Calculated properties

TaMn₂Ga intermetallic (P4/mmm, No. 123) by rMS-RPBEl → DOS within ~0.2 eV of EF 0.506 states/eV per atom, average band velocity magnitude at EF 2.829 10⁵ m/s, spin polarization near the Fermi level -55.23 %, maximum atom-resolved spin moment 1.405 Bohr magnetons
WN₂ (tungsten dinitride) (R3̄m, No. 166) by optB86b-vdW → DOS within ~0.2 eV of EF 0.369 states/eV per atom, average band velocity magnitude at EF 5.070 10⁵ m/s
PuIn2 (Fd-3m) by r²SCAN → DOS within ~0.2 eV of EF 1.516 states/eV per atom, spin polarization near the Fermi level 71.24 %, maximum atom-resolved spin moment 5.530 Bohr magnetons
O'3-NaNiO2 (C2/m), +1.5% biaxial strain in the (001) plane by DFT-LDA → DOS within ~0.2 eV of EF 0.356 states/eV per atom, average band velocity magnitude at EF 1.425 10⁵ m/s, spin polarization near the Fermi level 91.59 %, maximum atom-resolved spin moment 0.686 Bohr magnetons, strain energy 4.042 meV atom⁻¹, average in-plane stress (tensile positive) 4.618 GPa; vs measured: unstrained NaNiO2 (monoclinic Jahn-Teller distorted layered structure, C2/m): ordered moment 1 μB (powder, for Ni, neutron diffraction)
Ti₃TaMg₂C₂ (titanium tantalum magnesium carbide) (P3m1, No. 156) by DFT-LDA → DOS within ~0.2 eV of EF 0.813 states/eV per atom
ZnLi7 (Fm-3m) by HSE → DOS within ~0.2 eV of EF 0.379 states/eV per atom
TiNbC₂ (titanium niobium carbide) (P4/mmm, No. 123) by PBEsol+SOC → DOS within ~0.2 eV of EF 0.330 states/eV per atom, average band velocity magnitude at EF 6.238 10⁵ m/s
Ta2SiGe (Pmc21) by r²SCAN → DOS within ~0.2 eV of EF 0.594 states/eV per atom